GGA-PBE gives the ordered GaP0.6As0.4 (11-20) surface (space group R3m, rhombohedral) (5.9 Å film) a calculated E_gap of 0.4 eV. In experiments on bulk GaP0.6As0.4 (alloy, F-43m), the band gap is 2.1 eV (300 K).
GGA-PBEsol predicts that Ti4Ni4SnGeSi2 (space group Pm) has a DOS near E_F (about ±0.4 eV) of 0.591 states/eV per atom and a Ti2Ni2GeSi–Ti2Ni2SnSi mixing energy (Pmn21 endmembers as reference) of 11.50 meV per atom.
HSE06 predicts that SnSi3CGe3 (space group Cm) (remark: doubtful: the step to a band edge, which was taken from another method's bands, may not hold here) has a calculated minimum direct band gap of 0.671 eV.
GGA-PBE gives the ordered In0.5Sc0.5N (11-20) surface (space group P3m1, trigonal) (5.3 Å film) an ionisation energy of 4.4 eV.
PET-OMat-S (machine-learned potential) predicts that ordered Si1.5Ge0.5C (space group Pm, monoclinic) has a Hill-averaged shear modulus G_H of 91.18 GPa, an E_Hill of 222.9 GPa, an ω_max(Γ) of the simulation cell of 698.6 cm-1 and a SiGe–SiC mixing energy (Pm endmembers as reference) of 13.01 meV per atom.
GGA-PBEsol predicts that SnGeSi2O8 (space group Imm2) has an effective mass of electrons of 0.30 mₑ.
PET-OMAD-S (machine-learned potential) predicts that ZnTl2I2Cl2 (space group P21, monoclinic) has an E_f of -0.9 eV/atom.
WC gives the GaAuLi2 (110) surface (space group F-43m, cubic) (6.5 Å film) (remark: doubtful: it includes the strain energy of another functional's geometry) a surface formation energy of 1.0 J/m².
PET-OMat-S (machine-learned potential) gives Al substituting for Si in PtPdSi (space group F-43m) (1 in 8) a substitution energy E_sub of -0.5 eV.
PBE0@PBE predicts that a 2D slab of SnSSe (space group P3m1, trigonal) (1 layer) has a calculated E_gap of 2.3 eV. Experimentally, SnSSe (alloy, P-3m1) has a band gap of 1.59 eV (nanostructure, diffuse reflectance).
WC predicts that the ordered Ba0.5Sr0.5Si2 (100) surface (space group I-4m2, tetragonal) (6.7 Å film) (remark: doubtful: it includes the strain energy of another functional's geometry) has a surface formation energy of 0.9 J/m².
vdW-DF-cx predicts that CuFe (space group P4/mmm, tetragonal) has a calculated E_gap of 0.0 eV.
r²SCAN predicts that the O3-type sodium chromium disulfide (11-20) surface (7.1 Å film) has a surface formation energy of 0.9 J/m².
r²SCAN gives Ge2SbGaTe4Se (space group P3m1, trigonal) a calculated energy separation between the highest filled and lowest empty states of 0.000 eV.
GGA-PBEsol predicts that Zn2SeS (space group P-4m2) (under +2% of biaxial strain in the (001) plane) has a unit-cell edge length a of 3.966 angstrom and a lattice parameter c of 5.368 angstrom.
GGA-PBEsol predicts that Fe-site Pt in NiCoFe (space group P3m1, trigonal) (1 in 9) has a substitution energy E_sub of -0.4 eV.